Compound  Space group  Case  Functional  Result  experiment
ZrSCl  Pmmn  wavelength: 633, thickness: 10  PBEsol, from the optical spectrum  free-carrier plasma energy 4.08 eV  -
SbSeI  F4̄3m  -  r2SCAN+rVV10  mean atomic volume 35.6 Å³/atom  SbSeI (Pnma): volume 31.15 Å³/atom (diffraction)
Zn₄SbBr₅  Pmm2  -  HSE06  computed smallest direct band-gap energy Eg,dir 1.21 eV  -
Zr₅CuPb₃  P6₃/mcm  -  a learned potential, at 300 K with vibrations, on a structure that the potential relaxed and DFT didn't  V(300 K) from an ML potential including phonons 21.46 Å³/atom  -
Cs₃Li₃BiSb  R3m  temperature: 300  Boltzmann equation in PET-OMAD, on a structure that the potential relaxed and DFT didn't  relative coherence contribution to the lattice thermal conductivity at 300 K (BTE, machine-learned potential) 23 %; proportion of heat-carrying phonon scattering due to 4-phonon interactions at 300 K (Peierls-Boltzmann equation, machine-learning force field) 21 %; Λ at κ_cum/κL = 0.5 (MLP-based phonon BTE, 300 K) 2.7 nm  -
HoRu₂P₂  I4/mmm  -  r2SCAN  formation energy from the elements -1.13 eV atom⁻¹  -
Na2LiP  P63/mmc  -  HSE06  computed smallest direct band-gap energy Eg,dir 1.54 eV  -
RbSbB₂O₆  Pmn2₁  -  r2SCAN  ρ_calc 4.04 g/cm3; formation energy ΔEcp relative to the most competing phases 25 meV atom⁻¹; cohesive energy Ec 5.46 eV atom⁻¹  -
RbBr₃  I4/mcm  -  r2SCAN  electronic part of the relative permittivity (εel) 4.15; lowest Γ-point optical vibrational wavenumber 25 cm⁻¹; max. Gamma-point phonon frequency (incl. LO/TO splitting) 224 cm⁻¹  -
K₂Mg₈Cd₉  R3̄m  -  r2SCAN, for the best-conducting or the mean polarisation  lowest plasmon energy (best-conducting or mean polarization) 8.68 eV  -
NaBiSn2Te4  R-3m  -  r2SCAN+rVV10  ρ_calc 6.30 g/cm3; formation energy ΔEcp relative to the most competing phases 5 meV atom⁻¹; cohesive energy Ec 3.04 eV atom⁻¹  -
wurtz-stannite Ag₂CdGeS₄  -  -  r2SCAN  computed Kane energy at the minimum direct band gap 1.33 eV  -
CoAl2  Fm-3m  -  anisotropic Eliashberg theory in PBEsol  critical temperature within the anisotropic Migdal–Eliashberg formalism 0.2 K  -
CuZnGe  F4̄3m  -  r2SCAN  redness minus yellowness (a* − b*) 31  -
fluorite-type PtAl2  Fm-3m  -  r2SCAN  formation energy from the elements -0.97 eV atom⁻¹  formation enthalpy -252 kJ/mol (quoted from the de Boer and Pretorius compilations)
Li₃Al₂  R3̄m  -  anisotropic Eliashberg theory in r2SCAN  Tc within anisotropic Migdal-Eliashberg theory at the r2SCAN level 0.0 K  -
Ag₂CuPSe₄  Pmn2₁  -  HSE06  computed energy gap 1.31 eV  -
ordered Zr₀.₅Ti₀.₅Te  P6̄m2  -  r2SCAN+rVV10  mean atomic volume 22.6 Å³/atom  -
LaAu  Cmcm  -  r2SCAN+rVV10  magnetization M 0.00 μB/atom  -
LiSc(CN₂)₂  P2/m  -  r2SCAN+D4  static relative permittivity 15.3  -
SrRuH₈  P2₁/m  -  HSE06  computed energy gap 3.76 eV  -
delafossite AgFeO₂  R3̄m  -  r2SCAN+U  effective mass of electrons 0.82 mₑ  -
NaLaSe₂  R3̄m  -  r2SCAN  mean atomic volume 28.6 Å³/atom  -
TcRh₃  R3̄m  -  r2SCAN  electrical resistivity of a square nanowire 8 nm wide at 300 K (r2SCAN) 13.0 μΩ cm  -